compound; space group; case; expt.; theory; result
wurtzite InN; P63mc; +2.25% biaxial strain in the (0001) plane; -; PET-OMat-S (machine-learned potential); "energy relative to the unstrained cell 11.18 meV/atom; mean in-plane stress, positive in tension 4.910 GPa"
Pb4Cd2TeSSe4; C2; +0.8% biaxial strain in the (100) plane; -; r²SCAN; volume 28.1 Å³ per atom
BaMgF4; Cmcm; -; BaMgF4 (Cmc21): optical gap 9.5 eV (absorption onset from transmission and excitation spectra); B1WC; theoretical band gap 9.03 eV
Zr2CoPd3Ge3; Amm2; -; -; PBEsol; density of states within about 0.2 eV of the Fermi level 0.646 states/eV per atom
Sc4FeZn; P4/mmm; -; -; MACE-MPA-0 (machine-learned potential); energy of formation -0.14 eV per atom
C₂H₄N₄; No. 14; 1 GPa; -; r2SCAN+D3(BJ); "longest distance from H to its first shell of neighbours 1.040 Å; change in volume -5.152 %"
SrV₁₀O₁₅; No. 64; uniaxial strain ε = +3% along [010]; -; MACE-MPA-0 (machine-learned potential); lowest optical phonon at the zone centre (negative if imaginary) -200.9 cm⁻¹
Al₂Cr₂C₃; No. 12; -; -; RPA@r2SCAN; energy of formation 0.11 eV per atom
La₄RhAg₂In; No. 166; under biaxial strain of +1% in the (0001) plane; -; PET-OMAD-S (machine-learned potential); volume 26.4 Å³ per atom
LaWO₄; No. 65; -; -; PBEsol; elastic Debye temperature 356.2 K
ZrTaPt8; Cmmm; -; -; EAM (force field); volume 16.2 Å³ per atom
Al2GaSe3; C2/m; -; -; rev-vdW-DF2; volume 25.2 Å³ per atom